Simulation summary

We ran r2SCAN on a (101)-oriented surface of Pd₂Zn₂Zr in P4/mbm (10.6 Å film) and found that its DOS within ~0.2 eV of E_F is 0.562 states/eV per atom. When a neutral vacancy on the oxygen sublattice (next to 2 Ti) in Ba₃O₉PbTi₂ in P3̄m1 (30-atom cell) is calculated with vdW-DF-cx, the computed width of the largest electronic gap close to E_F is 2.101 eV and the computed energy separation between the highest filled and lowest empty states is 2.101 eV. When As₃Ga₆P₂Sb in Cm is calculated with GLLB-SC, the computed VBM–CBM gap is 0.5 eV. We ran r2SCAN on a (100)-oriented surface of AlBaPd₂ in Pmmn (8.6 Å film) and found that its average nearest-neighbor distance is 2.686 Å, its extent of the slab's atomic coordinates along the surface normal is 7.013 Å and its min. internuclear distance is 2.488 Å. When PtSeTe in P3̄m1 is calculated with vdW-DF-C09 (remark: doubtful: it includes the strain energy of another functional's geometry), the formation enthalpy is -0.3 eV atom⁻¹. We ran r2SCAN on a substitutional manganese impurity at the nickel site in NiO in R3̄m (1 in 14) and found that its computed width of the largest electronic gap close to E_F is 1.550 eV and its computed energy separation between the highest filled and lowest empty states is 1.550 eV. Experimentally, undoped NiO (R-3m) has a band gap of 4.0 eV (powder, O K-edge x-ray emission and absorption). We ran PBEsol on Ga substituting for Si (next to 2 Ge and 2 Si) in Si2GeSn in I212121 (1 in 16) and found that its energy of substitution is 0.0 eV. We ran r2SCAN on Cs₃RbS₂ in P4̄m2 and found that its computed width of the largest electronic gap close to E_F is 2.237 eV and its computed energy separation between the highest filled and lowest empty states is 2.237 eV. We ran r2SCAN+D3(BJ)-ATM+SOC on AgSr₄ in I4/m (remark: doubtful: it includes the strain energy of another functional's geometry) and found that its formation enthalpy is -0.1 eV atom⁻¹. We ran LDA on a substitutional bismuth impurity at the magnesium site (site 2 of 2) in Mg₂O₄Si in P3̄m1 (1 in 12) and found that its computed width of the largest electronic gap close to E_F is 3.300 eV and its computed energy separation between the highest filled and lowest empty states is 0.317 eV. As measured, undoped Mg2O4Si (forsterite, Pnma) has a band gap of 8.8 eV (298 K, approximate value). We ran r2SCAN+rVV10 on a substitutional manganese impurity at the titanium site in K2NiF4-type O₄Sr₂Ti (1 in 5) and found that its total spin moment m_s of the cell is 3 μ_B. When a substitutional germanium impurity at the arsenic site in As₂Sr₃ in P3̄m1 (1 in 12) is calculated with B3PW91, the total spin moment m_s of the cell is 1 μ_B and the max. atomic spin moment m_s is 0.237 μ_B.